First-principles data

Ba2GaVO6 (Fm-3m) by PBEsol → average volume per atom 12.1 Å³ per atom
Y2NO (R-3m) by MACE-MPA-0 (machine-learned potential) → average volume per atom 14.4 Å³ per atom
Na2TlGaSe6 (Cm) by PBEsol → average volume per atom 25.3 Å³ per atom
Mg2Cd3S5 (R3m), -0.75% equibiaxial strain in (0001) by AM05 → average volume per atom 24.2 Å³ per atom
NbAu4 (I4/m), -2.4% uniaxial strain along [001] by HSEsol → average volume per atom 16.7 Å³ per atom
In3AlSbAs3 (R3m) by GAM → average volume per atom 30.9 Å³ per atom
Ba3SiO (Imma), under 6 GPa pressure by r2SCAN → average volume per atom 27.5 Å³ per atom
CsKH2 (R3m) by PBEsol → average volume per atom 25.7 Å³ per atom
BiSbTe3 (Pmn2_1) by r2SCAN+D4 → average volume per atom 34.9 Å³ per atom
MnFe2Si3 (Cmmm) by PBEsol → average volume per atom 12.9 Å³ per atom
YWN3 (R3c), at 5 GPa by r2SCAN → average volume per atom 11.9 Å³ per atom
Mo2VRh (P4/mmm) by r2SCAN → average volume per atom 14.5 Å³ per atom
La2Br4ICl (Amm2), under 4 GPa pressure by PBEsol → average volume per atom 27.2 Å³ per atom
zinc-blende indium bismuthide by r2SCAN → average volume per atom 38.6 Å³ per atom; vs measured: InBi (P4/nmm): volume 29.88 Å³/atom (diffraction)
WSTe (R3m), under 1.5 GPa pressure by rev-vdW-DF2 → average volume per atom 20.8 Å³ per atom
MgCu2SiSe4 (Pmn21) by optB88-vdW → average volume per atom 23.1 Å³ per atom; vs measured: volume 21.98 Å³/atom (293 K, diffraction)